Calculations on AlO(OH) (space group Pmn21) with vdW-DF3-opt2 yield a bulk modulus K of 170 GPa. Experimentally, it has a bulk modulus of 152 GPa (powder, static compression). With vdW-DF2, we obtain for TiBr4 (space group Pa-3) a volume of 37.6 Å3/atom. As measured, it has a volume of 35.67 Å³/atom (diffraction). With PBEsol, at 300 K with vibrations, on the crystal relaxed again in that, we obtain for fcc Ir (space group Fm-3m) a volume of 14.1 Å3/atom. As measured, it has a volume of 14.15 Å³/atom (diffraction). With PBE+D3, we obtain for chrysoberyl (beryllium aluminum oxide) a static dielectric constant κ of 9.1. Measurements on it find a static permittivity of 8.93 (chrysoberyl). With vdW-DF-cx, we obtain for Mn₃Al₂Si₃O₁₂ (space group Ia3̄d, #230) a C33 of 286 GPa, a C44 of 81.5 GPa and a C66 of 81.5 GPa. As measured, Mn3Al2Si3O12 (Ia-3d) has a C44 of 95 GPa (295 K, Brillouin scattering). Calculations on cubic strontium titanium oxide with PBE+D3 yield a C33 of 335 GPa, a C44 of 113 GPa and a C66 of 113 GPa. As measured, it has a C44 of 125 GPa (cubic perovskite, resonant ultrasound spectroscopy). Calculations on rutile zinc difluoride with PBE0 (remark: without LO-TO splitting) yield a highest Γ-point phonon frequency of 513 1/cm. Experiment gives it a highest zone-centre phonon of 522 cm⁻¹ (rutile, B2g Raman). Calculations on delta-dinickel silicide with r2SCAN+D4 yield a volume of 10.5 Å3/atom. In experiments on it, the volume is 10.92 Å³/atom (diffraction). With LDA, we obtain for indium trichloride (space group C2/m, #12) a unit cell dimension a of 6.333 Å, a lattice constant b of 10.947 Å, a c lattice constant of 6.105 Å and a β of 109.68 degrees. When it is measured, a = 6.415, b = 11.09, c = 6.292 Å (229.99 K, X-ray diffraction, on the paper's own axes). Calculations on paraelectric RDP (space group I4̄2d, #122) with r2SCAN yield an E_coh of 4.46 eV per atom. With HSE06, we obtain for chalcopyrite lithium indium ditelluride (space group I4̄2d, #122) (r2SCAN+rVV10 optimized structure) a calculated direct gap Eg^dir of 2.32 eV. In experiments on it, the band gap is 1.5 eV (tetragonal, direct). Calculations on B2 zirconium cobalt (space group Pm3̄m, #221) with r2SCAN yield a unit cell dimension a of 3.210 Å. In experiments on it, a = 3.194 Å (diffraction). Calculations on α-Mg3Bi2 (space group P-3m1) with r2SCAN+D3 yield an isotropic modulus of rigidity of 19.3 GPa, an aggregate Young's modulus of 50.3 GPa, an isotropic Poisson ratio ν of 0.306, a C11 of 73.9 GPa, a C12 of 36.9 GPa and a C13 of 21.3 GPa. Measurements on it find a shear modulus of 13.4 GPa (resonant ultrasound spectroscopy) and a Young's modulus of 36 GPa (by resonant ultrasound spectroscopy). Calculations on CoTiO3 (space group R-3) with r2SCAN+rVV10 (remark: without LO-TO splitting) yield a highest Γ-point phonon frequency of 684 1/cm. Experiment gives CoTiO3 (R-3) a highest zone-centre phonon of 695 cm⁻¹ (powder, Raman spectroscopy). With r2SCAN+rVV10, we obtain for terbium orthophosphate (space group I4₁/amd, #141) a volume of 12.0 Å3/atom. As measured, it has a volume of 12.19 Å³/atom (diffraction). Calculations on L12 YPt₃ with BEEF-vdW, with its ensemble's spread yield a ΔEf of -1.01 eV per atom. Measurements on it find a formation enthalpy of -347.6 kJ/mol (direct synthesis calorimetry).